Computed values

r²SCAN+rVV10 run on Sn3As4 (P-43m) finished: formation energy = -0.07 eV/atom
optB86b-vdW run on HfTe2 (hafnium ditelluride) (P-3m1) finished: formation energy = -0.82 eV/atom
r²SCAN+rVV10 run on stannite CZTS finished: formation energy = -0.58 eV/atom; vs measured: Cu2ZnSnS4 (I-4): formation enthalpy = -0.6058 eV/atom
r²SCAN+rVV10 run on AgGa3N20O56 (P1) finished: formation energy = -0.40 eV/atom